compound  space group  functional  remark  result  expt.
ZrPd14Au  P4/mmm  r²SCAN  -  E$_{form}$ -0.2 eV per atom  -
monoclinic NaLi$_4$TaO$_5$  No. 12  r²SCAN shifted to the HSE06 gap  -  direct absorption edge (α = 1 μm⁻¹) 5.50 eV; calculated blueshift of the absorption onset from the bandgap 0.15 eV; direct absorption edge (α = 10 μm⁻¹) 5.86 eV; α$_{direct}$ at λ = 589 nm 0.00 per μm; ideal solar cell efficiency for a 0.5 μm thick absorber with direct absorption only 0.0 %  -
cubic VFeRuGa  No. 216  r²SCAN  -  occupation n_3d per V atom 3.8; centroid of the occupied V 3d PDOS (E$_F$ = 0) -2.81 eV; occupation n_3d per Fe atom 6.9; centroid of the occupied Fe 3d PDOS (E$_F$ = 0) -1.99 eV; occupation n_4d per Ru atom 7.4; centroid of the occupied Ru 4d PDOS (E$_F$ = 0) -3.21 eV  -
tetragonal Ag$_2$CuSiSe$_4$  No. 82  r²SCAN  metallic, and in good metals electrons carry most of the heat  Pugh's ratio B/G 4.78; speed of longitudinal sound waves 3.75 km s⁻¹; sound velocity v$_T$ (shear mode) 1.52 km s⁻¹; average sound velocity 1.72 km s⁻¹; Debye temp. 179 K; κ$_L$,min 0.46 W/(m K)  -
monoclinic La$_8$PtGa$_2$  No. 12  r²SCAN  -  bulk elastic modulus 40 GPa  -
triclinic BaAg$_2$ZnF$_8$  No. 2  r²SCAN  -  bulk elastic modulus 49 GPa  -
triclinic C$_{11}$H$_{14}$OS  No. 2  r²SCAN + spin-orbit coupling  -  r2SCAN+SOC band gap 3.34 eV  -
LaMgPd  Pnma  r²SCAN  -  lightness in the CIE L*a*b* color space 79; a* value 0.00; b* 7; C* (CIELAB color) 7  -
LiBaYS3  Cmcm  r²SCAN  -  bulk elastic modulus 52 GPa  -
YPd3Au3  R-3  r²SCAN  -  minimum palladium–gold bond distance d$_{min}$ 2.79 Å; minimum yttrium–palladium bond distance d$_{min}$ 2.88 Å  -
tetragonal BaFeSi$_3$  No. 107  r²SCAN  -  electric field gradient V$_{zz}$ at Ba 0.41 ×10²¹ V/m²; η of the EFG at Ba 0.00; magnitude of the Ba quadrupole coupling constant 2.32 MHz; Ba NQR frequency ν$_{NQR}$ (highest line) 1.16 MHz; electric field gradient V$_{zz}$ at Fe 5.42 ×10²¹ V/m²; η of the EFG at Fe 0.00  -
B20 RhGe  -  r²SCAN  metallic, and in good metals electrons carry most of the heat  Pugh's ratio B/G 1.85; speed of longitudinal sound waves 4.11 km s⁻¹; sound velocity v$_T$ (shear mode) 2.30 km s⁻¹; average sound velocity 2.56 km s⁻¹; Debye temp. 311 K; κ$_L$,min 0.81 W/(m K)  Debye temperature 357 K (calorimetric, T^3 term of the low-temperature heat capacity)
orthorhombic Ni$_3$Cu$_2$Ga  No. 65  r²SCAN  -  minimum nickel–copper bond distance d$_{min}$ 2.45 Å; minimum nickel–gallium bond distance d$_{min}$ 2.46 Å  -
orthorhombic Mg$_4$AuSn$_2$  No. 65  r²SCAN  -  minimum magnesium–gold bond distance d$_{min}$ 2.77 Å; minimum magnesium–tin bond distance d$_{min}$ 2.97 Å  -
Mg14NiCoO16  Pmmm  r²SCAN+U  -  volume per atom 9 Å^3/atom  -
Pd3Ag3Au2  Immm  r²SCAN  -  elastic constant C$_{44}$ 61.1 GPa; elastic constant C$_{55}$ 67.1 GPa; elastic constant C$_{66}$ 55.8 GPa  -
monoclinic Cs$_2$Zn$_2$CrTe$_4$  No. 12  HSE  -  calculated VBM–CBM gap 2.3 eV  -
tetragonal Sc$_2$Rh$_4$GaGe  No. 123  r²SCAN  -  mean Sc Bader volume 9.3 Å3; mean Rh Bader volume 18.1 Å3; mean Ga Bader volume 12.9 Å3; mean Ge Bader volume 14.6 Å3  -
C10H8N8Pt  C2/c  r²SCAN+rVV10  -  calculated VBM–CBM gap 2.0 eV  -
hexagonal TaMnGaC  No. 186  r²SCAN  -  magnitude of the Mn quadrupole coupling constant 3.25 MHz; Mn NQR frequency ν$_{NQR}$ (highest line) 0.975 MHz; electric field gradient V$_{zz}$ at Ga -11.3 ×10²¹ V/m²; η of the EFG at Ga 0.00; magnitude of the Ga quadrupole coupling constant 46.8 MHz; Ga NQR frequency ν$_{NQR}$ (highest line) 23.4 MHz  -
rhombohedral NaBa$_3$BiO$_6$  No. 167  r²SCAN shifted to the HSE06 gap  -  direct absorption edge (α = 1 μm⁻¹) 3.84 eV; calculated blueshift of the absorption onset from the bandgap 0.32 eV; direct absorption edge (α = 10 μm⁻¹) 4.16 eV; α$_{direct}$ at λ = 589 nm 0.00 per μm; ideal solar cell efficiency for a 0.5 μm thick absorber with direct absorption only 0.2 %  -
orthorhombic Ta$_3$NbMn$_4$  No. 47  r²SCAN  -  Fermi-level density of states g(E$_F$) in the presence of SOC 0.23 per eV per atom; cohesive energy with SOC 5.33 eV per atom  -
monoclinic AgAsS$_2$  No. 15  r²SCAN shifted to the HSE06 gap  -  real part of the refractive index for E ∥ b at 589 nm 2.93; refractive index n$_a$ at 589 nm 3.01; refractive index n for 589 nm light polarised normal to (001) 3.12  AgAsS2 (trechmannite, R-3): refractive index 2.6 (single crystal, at 589 nm, in the basal plane)
monoclinic BaBe$_2$(BO$_3$)$_2$  No. 15  r²SCAN  -  electric field gradient V$_{zz}$ at Ba 10.9 ×10²¹ V/m²; η of the EFG at Ba 0.76; magnitude of the Ba quadrupole coupling constant 62.3 MHz; Ba NQR frequency ν$_{NQR}$ (highest line) 34.0 MHz; electric field gradient V$_{zz}$ at Be -0.155 ×10²¹ V/m²; η of the EFG at Be 0.65  -